DFT results

| formula | space group | system | method | result | measured |
|---|---|---|---|---|---|
| KTaS3 | P21 | - | HSE06 with spin-orbit coupling | bandgap calculated using HSE06 with SOC 0.86 eV; valence-band-edge spin splitting calculated with HSE06 0.000 meV; Rashba parameter at the valence band maximum (HSE06) 0.03 eV Å; spin splitting at the bottom of the conduction band with the HSE06 hybrid functional 13 meV; HSE06 conduction-band-edge Rashba constant 0.22 eV Å; HSE06 single-axis weight of the spin polarisation at the bottom of the conduction band 93 % | - |
| GaNaBr2Cl2 | #42 | - | r2SCAN | volume per atom 31.3 A^3/atom | - |
| BeLiN | #14 | - | r2SCAN | ΔH_f -0.96 eV per atom | - |
| PaSr2N2 | #164 | - | vdW-DF-cx | total magnetic moment per atom 0.00 Bohr magnetons per atom | - |
| Ba3Ga4O9 | C2 | - | r2SCAN | ΔH_f -2.44 eV per atom | - |
| ZnSr2N2 | #139 | - | r2SCAN | theoretical smallest direct gap 1.14 eV | - |
| InGaSe2 | R3m | - | G0W0 from r2SCAN | lowest direct E_g^QP (G0W0 from r2SCAN) 1.54 eV; E_g,dir − E_g (G0W0 on r2SCAN) 0.00 eV | - |
| Pt6Ir2B | #139 | - | PBE | density ρ 19.68 g/cm3; energy relative to competing phases 139 meV/atom; crystal binding energy relative to isolated atoms 5.96 eV per atom; total density of states (TDOS) at E_F 1.47 per eV per atom | - |
| ReNiB | Pnma | - | r2SCAN | density ρ 14.23 g/cm3; energy relative to competing phases 36 meV/atom; crystal binding energy relative to isolated atoms 6.38 eV per atom; total density of states (TDOS) at E_F 0.46 per eV per atom | - |
| O2N2H4S | #43 | - | PBE | ΔH_f -0.54 eV per atom | - |
| ZnPb2F6 | #14 | - | r2SCAN | volume per atom 13.9 A^3/atom | - |
| ScMnFeGe | F-43m | - | r2SCAN | ΔH_f -0.13 eV per atom | - |
| rutile iron dioxide | - | - | r2SCAN+U | theoretical band gap 1.24 eV | - |
| BiTeBr | P3m1 | - | r2SCAN+rVV10 | ΔH_f -0.55 eV per atom | formation enthalpy = -127.2 kJ/mol (298 K, from decomposition vapour pressure data) |
| Li4Fe3O8 | C2 | - | r2SCAN+U | volume per atom 9.0 A^3/atom | - |
| Co2UB2 | #139 | spin polarisation off | r2SCAN | volume per atom 11.0 A^3/atom | - |